Compound  Space group  Functional  Remark  Result  expt.
La<sub>2</sub>Ti<sub>3</sub>O<sub>9</sub>  P-3c1  r2SCAN  without LO-TO splitting  top optical phonon 861 cm-1  -
TlNbTeO<sub>5</sub>  Cc  DD-r2SCANH with spin-orbit coupling  -  calculated band gap 4.90 eV  -
chalcopyrite-type NaPN<sub>2</sub>  -  r2SCAN+rVV10  -  change of the mean refractive index with pressure -0.49 10⁻³ per GPa; largest stress-optic coefficient 8.26 per TPa; largest acousto-optic figure of merit for longitudinal sound 1.00 10⁻¹⁵ s³/kg; largest Brillouin figure n⁷p²/ρv 28.1 10⁻⁹ m² s/kg  -
YOBr  P4/nmm  r2SCAN+rVV10  -  hole mass in the heaviest direction 2.28 mₑ; holes' distance to the next band at their edge 0.12 eV; electrons' least distance to the next band, among the states near their edge 0.33 eV; holes' least distance to the next band, among the states near their edge 0.06 eV; distance from the electrons' edge to the other spin's 0.00 eV; distance from the holes' edge to the other spin's 0.00 eV  -
ScAl<sub>3</sub>C<sub>3</sub>  P6<sub>3</sub>/mmc  HSE06  -  calculated band gap 0.74 eV  -
WS<sub>2</sub>  R-3m  r2SCAN  -  electronic permittivity by r2SCAN 9.94  WS2 (3R, R3m): electronic permittivity = 19 (in the basal plane, 298 K, derived from reflectance at 0.83 um)
FeSc<sub>2</sub>Te<sub>2</sub>  I-42d  HSE06  -  calculated band gap 0.00 eV  -
layered hexagonal AlN  -  HSE06  -  calculated least direct gap 4.77 eV; density 3.52 g/cm³; energy above competing phases 107 meV/atom  AlN (2H, P63mc): density = 3.26 g/cm³; AlN (F-43m): smallest direct gap = 5.93 eV (film, spectroscopic ellipsometry)